First-principles data

W3HfS8 (space group P-6m2) | PBE+D3(BJ) | theoretical density 7.470 g cm⁻³ | mean nearest-neighbour (NN) spacing 2.441 angstrom | length of lattice vector a 3.236 angstrom | c-axis lattice parameter 24.18 angstrom | mean distance d_avg of the 6 nearest atoms from the Hf site 2.491 angstrom
AlSc2N3 (space group P-3m1), pressurized to 3 GPa | PBE | length of lattice vector a 3.091 angstrom | c-axis lattice parameter 7.519 angstrom | theoretical density 4.242 g cm⁻³ | mean nearest-neighbour (NN) spacing 2.164 angstrom | mean distance d_avg of the 6 nearest atoms from the Al site 2.110 angstrom
NiPtSi2 (space group Pmc21), -3.6% uniaxial deformation along [010], cell otherwise fixed | PBEsol | electronic DOS in a window of about ±0.2 eV centered on the Fermi energy 0.209 states/eV per atom | strain energy per atom 16.57 meV/atom | tension-positive uniaxial stress -11.58 GPa
Ga4SeS3 (space group P3m1), ε_biax = +0.8% in the (0001) plane | HSE06@PBE | calculated energy gap 1.95 eV
GaBP2 (space group P-6m2) | rVV10 | formation energy from the elements 0.45 eV atom⁻¹
Sn3PO4F3 (space group R3), ε_biax = +0.5% in the (0001) plane | PBE | electron effective mass 0.87 m_0
WZrSi2 (space group Pmmm), pressurized to 3 GPa | PBE | electronic DOS in a window of about ±0.2 eV centered on the Fermi energy 0.552 states/eV per atom | avg. Fermi velocity v_F 5.443 10⁵ m/s
Ga3InMg2O8 (space group R-3m), ε_biax = -0.8% in the (0001) plane | PBEsol | electron effective mass 0.27 m_0
MoPb2 (space group P6422), -2.25% uniaxial strain along [1-100] | LDA | strain energy per atom 4.257 meV/atom | tension-positive uniaxial stress -3.051 GPa
YRbS2 (space group R-3m) | r2SCAN (remark: without LO-TO splitting) | top zone-centre optical mode 274 cm^-1
Cu2AgPd (space group P4/mmm), ε_biax = -0.75% in the (001) plane | PBEsol | electronic DOS in a window of about ±0.2 eV centered on the Fermi energy 0.296 states/eV per atom | avg. Fermi velocity v_F 8.077 10⁵ m/s | strain energy per atom 0.476 meV/atom | mean in-plane stress σ_∥ (positive = tensile) -0.614 GPa
bismuth tungstate (space group Cmce) | GLLB-SC (remark: doubtful) | electron effective mass 0.44 m_0
Ti2CaSr2O7 (space group I4mm), ε_biax = +1.5% in the (100) plane | PBE | mean atomic volume 13.2 Å^3/atom
Si3Ge2Sn (space group P3m1), ε_biax = +2.4% in the (0001) plane | PET-OMat-S (machine-learned potential) (remark: without LO-TO splitting) | top zone-centre optical mode 403 cm^-1
Mo4Se7Te (space group Pm), ε_biax = +3% in the (001) plane | r2SCAN+rVV10 | hole conductivity effective mass (directional harmonic mean) 0.756 m_0
Mo3WSi8 (space group C2/m), ε_biax = -1.6% in the (001) plane | SevenNet-l3i5 (machine-learned potential) | mean atomic volume 13.4 Å^3/atom
CuAgBr2 (space group P3m1) | GFN1-xTB (tight binding) | calculated direct band gap 2.122 eV
ScY (space group P-6m2), +1.5% uniaxial strain parallel to [0001] | PBEsol | average lateral strain -0.313 %
PdBe5 (space group F-43m) | CHGNet 0.3.0 (machine-learned potential) | mean atomic volume 9.0 Å^3/atom
cadmium chloride (space group R-3m) | HSEsol | calculated energy gap 4.68 eV [experimental value: band gap = 6.4 eV (single crystal, near-normal-incidence reflectance)]
Mo2WNbSe8 (space group P-6m2), +1.5% uniaxial strain parallel to [1-100] | r2SCAN+rVV10 | mean atomic volume 21.3 Å^3/atom
Ge3S4Se2 (space group P-3m1) | PBE+D3(BJ) | bulk elastic modulus 40 GPa
Si3P4 (space group P63) | PET-OMat-S (machine-learned potential) | θ_D^el 472.4 K
Al2PbTe4 (space group I422) | revPBE | min. optical phonon freq. at Γ (imag. as negative) -40.49 cm^-1
Cd2SiMoO7 (space group Cm) | HSE06 | calculated direct band gap 3.871 eV
SnCdCu2O4 (space group C2/m), ε_biax = +1.5% in the (001) plane | MACE-MPA-0 (machine-learned potential) | mean atomic volume 15.0 Å^3/atom
ScAlN2 (space group P-6m2) | PET-OMAD-S (machine-learned potential) | mean atomic volume 11.6 Å^3/atom
Co3NiC2 (space group Pm) | SCAN | electronic DOS in a window of about ±0.2 eV centered on the Fermi energy 0.558 states/eV per atom
CdMg5O6 (space group Cm) | PBEsol | mean distance d_avg of the 5 nearest atoms from the Cd site 2.203 angstrom
PtTiS4 (space group P2/m), pressurized to 1.5 GPa | revTPSS (remark: doubtful: the gap is so narrow that the bands may be crossed or inverted) | calculated direct band gap 0.171 eV
Mn2SbPO6 (space group Cmcm) | PBE+U | length of lattice vector a 8.229 angstrom | b 12.47 angstrom | c-axis lattice parameter 5.370 angstrom
Co2Pt4Ge3 (space group Amm2), ε_biax = +0.5% in the (001) plane | PBE | magnetization M 0.18 μ_B/atom